Simulation summary

rock-salt strontium oxide, under 16 GPa
functional: rigid-ion Morse (force field)
mean atomic volume: 14.7 Å³/atom
lab value: SrO (Fm-3m) at ambient pressure: volume = 17.01 Å³/atom (diffraction)

HfAlC2 (P4/mmm), -1.2% uniaxial strain along [001]
functional: HISS
mean atomic volume: 11.3 Å³/atom

HgZnSeS (No. 9), -1.2% uniaxial strain parallel to [010]
functional: DFT-PBEsol
mean atomic volume: 23.5 Å³/atom

Ga$_{3}$InN$_{3}$As (No. 156)
functional: DFT-r2SCAN
mean atomic volume: 15.1 Å³/atom

Ti$_{2}$GaN (No. 166), under 20 GPa
functional: DFT-PBEsol
mean atomic volume: 11.5 Å³/atom

rutile-type ZrO2 (P42/mnm), +2% biaxial strain in the (001) plane
functional: PET-MAD-S 1.6 (machine-learned potential)
mean atomic volume: 13.2 Å³/atom
lab value: unstrained ZrO2 (P21/c): volume = 11.88 Å³/atom (diffraction)

SnGe$_{3}$Se$_{4}$ (No. 8)
functional: r2SCAN+rVV10
mean atomic volume: 28.9 Å³/atom

PTaO$_{4}$ (No. 38)
functional: DFT-PBEsol
mean atomic volume: 16.5 Å³/atom

Sn$_{2}$Sb$_{2}$Te$_{3}$Se$_{2}$ (No. 8)
functional: BEEF-vdW
mean atomic volume: 33.8 Å³/atom

ZnAl$_{2}$SnN$_{4}$ (No. 82)
functional: DFT (LDA)
mean atomic volume: 11.6 Å³/atom

CoB (cobalt monoboride) (No. 62), (001) plane strained biaxially by -0.8%
functional: DFT-HSE06
mean atomic volume: 7.3 Å³/atom
lab value: unstrained CoB (Pnma): volume = 7.86 Å³/atom (diffraction)

CaPdSiN (No. 129)
functional: DFT-HSE06
mean atomic volume: 15.7 Å³/atom

pyrite-type PbO2 (Pa-3)
functional: DFT-PBEsol
mean atomic volume: 12.9 Å³/atom
lab value: PbO2 (P42/mnm): volume = 13.88 Å³/atom (diffraction)

SrTa2S5O (Cm), +1% uniaxial strain along [001]
functional: DFT-r2SCAN
mean atomic volume: 22.5 Å³/atom

CsPdH$_{3}$ (No. 194)
functional: MACE-MPA-0 (machine-learned potential)
mean atomic volume: 17.3 Å³/atom

Cs5K3S2Se2 (Cm), -2.4% uniaxial strain along [100]
functional: DFT-PBEsol
mean atomic volume: 41.3 Å³/atom

SnGe$_{4}$C$_{7}$ (No. 156)
functional: HISS
mean atomic volume: 11.4 Å³/atom

Au<sub>2</sub>Ni<sub>4</sub>MnMgN<sub>2</sub> (I4/mmm)
functional: DFT-r2SCAN
remark: not the ground state
mean atomic volume: 11.7 Å³/atom

HfNb$_{3}$Ru$_{2}$N$_{6}$ (No. 156)
functional: PET-OMAD-S (machine-learned potential)
mean atomic volume: 10.6 Å³/atom

CdZn$_{3}$Hg$_{2}$S$_{5}$Se (No. 8), (001) plane strained biaxially by +2.4%
functional: DFT-HSE06
mean atomic volume: 23.9 Å³/atom

β-gallium oxide (No. 12), (010) plane strained biaxially by +3%
functional: PET-OMAD-S (machine-learned potential)
mean atomic volume: 11.1 Å³/atom
lab value: unstrained Ga2O3 (C2/m): volume = 10.44 Å³/atom (273 K, diffraction)

NbP (niobium phosphide) (No. 160)
functional: PET-OMat-S (machine-learned potential)
mean atomic volume: 16.3 Å³/atom

Ba$_{2}$CdIn$_{2}$O$_{6}$ (No. 12)
functional: MACE-MPA-0 (machine-learned potential)
mean atomic volume: 18.5 Å³/atom

ScSeF (No. 63)
functional: DFT-PBEsol
mean atomic volume: 17.8 Å³/atom

open-framework silicon (Si24) (No. 63), +1.6% uniaxial strain parallel to [010]
functional: BEEF-vdW
mean atomic volume: 22.1 Å³/atom
lab value: unstrained Si (Fd-3m): volume = 20.02 Å³/atom (300 K, diffraction)

AgCNS (No. 160), +1.5% uniaxial strain parallel to [1-100]
functional: MACE-MPA-0 (machine-learned potential)
mean atomic volume: 23.3 Å³/atom
lab value: unstrained AgCNS (C2/c): volume = 18.00 Å³/atom (293 K, diffraction)

In$_{2}$Al$_{2}$P$_{3}$As (No. 160), (0001) plane strained biaxially by +3%
functional: DFT-r2SCAN
mean atomic volume: 24.7 Å³/atom

MgCu$_{2}$Zn (No. 225)
functional: DFT-PBEsol
mean atomic volume: 13.4 Å³/atom

Mo2Sn3Sb (Fmm2)
functional: HSEsol
mean atomic volume: 19.9 Å³/atom

KGaSe$_{2}$ (No. 122)
functional: DFT (LDA)
mean atomic volume: 27.0 Å³/atom

Mo2Co5NiAl4 (I4/mmm)
functional: DFT-PBEsol
mean atomic volume: 11.7 Å³/atom

ScAlO3 (Pm-3m)
functional: SevenNet-l3i5 (machine-learned potential)
mean atomic volume: 9.7 Å³/atom
lab value: ScAlO3 (Pnma): volume = 9.30 Å³/atom (283 K, diffraction)